1. LiFePO4 (space group Fdd2), spins alternating (001) planes: LDA net magnetic moment μ 0.0 Bohr magnetons per atom [measured: LiFePO4 (orthorhombic olivine, Pnma): saturation moment per atom = 0.6286 μB (single crystal, in a saturating field, 5 K, pulsed-field magnetization)]
2. Ag1 Au1 Sb4 Sm2 (space group P-4m2): PBEsol (remark: not the ground state) net magnetic moment μ 1.4 Bohr magnetons per atom
3. Co1 Ru2 (space group P-3m1): LAK net magnetic moment μ 1.1 Bohr magnetons per atom
4. Cl2 Ti1 (space group Fm-3m): PBE net magnetic moment μ 0.7 Bohr magnetons per atom
5. Li1 Mn1 Sb2 (space group P4/nmm): AM05 net magnetic moment μ 0.0 Bohr magnetons per atom
6. LaNi4Au (space group P-6m2), on the lattice of LaNi4Cu: optB88-vdW net magnetic moment μ 0.1 Bohr magnetons per atom
7. AgPbCr2F9 (space group C2/c): r²SCAN net magnetic moment μ 0.0 Bohr magnetons per atom
8. Ba4 La2 Ni6 O13 (space group Fmmm): PBE+U net magnetic moment μ 0.5 Bohr magnetons per atom
9. As1 Cr1 Ni1 (space group P-62m), -1.2% isotropic strain within the (0001) plane: PBE net magnetic moment μ 1.0 Bohr magnetons per atom [measured: unstrained As1 Cr1 Ni1 (P-62m): saturation moment per atom = 0.3713 μB (powder, 4.2 K, SQUID magnetometry)]
10. RuCoNi2 (space group F-43m): LDA (VWN) net magnetic moment μ 0.7 Bohr magnetons per atom
11. Cs2RbNi2F7 (space group I4/mmm): r²SCAN net magnetic moment μ 0.0 Bohr magnetons per atom
12. Au1 Co1 Cu1 In1 (space group F-43m): PBE net magnetic moment μ 0.1 Bohr magnetons per atom
13. Co1 Ir1 Nb1 Ni1 (space group Pmmm): PBE net magnetic moment μ 0.2 Bohr magnetons per atom
14. rhombohedral CrCl3 (space group R-3), uniaxial [11-20] strain of -0.75%: rVV10 net magnetic moment μ 0.8 Bohr magnetons per atom [measured: unstrained CrCl3 (rhombohedral low-temperature phase, R-3): saturation moment per atom = 0.75 μB (in a saturating field, 2 K, magnetization)]
15. Ba2 Ca1 O6 Os1 (space group Fm-3m), +1.5% isotropic strain within the (111) plane: PBEsol net magnetic moment μ 0.2 Bohr magnetons per atom
16. Sb2MnFeO6 (space group R3): PBEsol net magnetic moment μ 0.1 Bohr magnetons per atom
17. Co2 Ni1 Ti1 (space group P4/mmm), +1.6% isotropic strain within the (100) plane: LDA net magnetic moment μ 0.4 Bohr magnetons per atom
18. Co1 Cr1 Se1 Te1, nanosheet: LDA net magnetic moment μ 0.4 Bohr magnetons per atom
19. AuMnC2O6 (space group R-3), at 20 GPa: PW91 (remark: doubtful: the cell isn't fully relaxed) net magnetic moment μ 0.4 Bohr magnetons per atom
20. Fe2CoNi (space group Pmm2), on the lattice of Fe2PdNi: PBEsol net magnetic moment μ 2.0 Bohr magnetons per atom
21. VPtTe4 (space group P2/m), -1.5% uniaxial strain along [001]: PBE+D3(BJ) net magnetic moment μ 0.3 Bohr magnetons per atom
22. A15 V3Ge, at the lattice parameters of V3Si: PBEsol net magnetic moment μ 0.0 Bohr magnetons per atom
23. Cu4 Ni1 Sn1 (space group P6_3mc): PBE net magnetic moment μ 0.0 Bohr magnetons per atom
24. Mo1 O5 V1 (space group P4/n), +1.2% shear, axes [001] and [110]: PBEsol (remark: doubtful: the cells may differ in a second way, such as a distortion that only some of them made, so their differences needn't come from the stated change) net magnetic moment μ 0.1 Bohr magnetons per atom
25. Cd1 Cu5 O6 (space group P3m1), under 8 GPa: PBE (remark: doubtful) net magnetic moment μ 0.1 Bohr magnetons per atom
26. Heusler MnCo2Si (space group Fm-3m): r²SCAN net magnetic moment μ 1.3 Bohr magnetons per atom [measured: saturation moment per atom = 1.27 μB (ground state)]
27. Ni (space group Fm-3m), -0.75% uniaxial strain along [110]: RPBE net magnetic moment μ 0.7 Bohr magnetons per atom [measured: unstrained Ni (Fm-3m): saturation moment per atom = 0.606 μB (at absolute zero)]
28. Fe7Co5Ni2 (space group Cmmm): PBE net magnetic moment μ 2.1 Bohr magnetons per atom
29. F12 Mn1 P2 (space group I-42d): r²SCAN net magnetic moment μ 0.3 Bohr magnetons per atom
30. Fe2OF3 (space group Cmcm): PBE (remark: not the ground state; doubtful) net magnetic moment μ 1.5 Bohr magnetons per atom
31. Co1 F7 Fe1 Tl2 (space group Imma): r²SCAN net magnetic moment μ 0.2 Bohr magnetons per atom
32. Co3InN (space group Pm-3m), spins alternating (111) planes: PBEsol net magnetic moment μ 0.0 Bohr magnetons per atom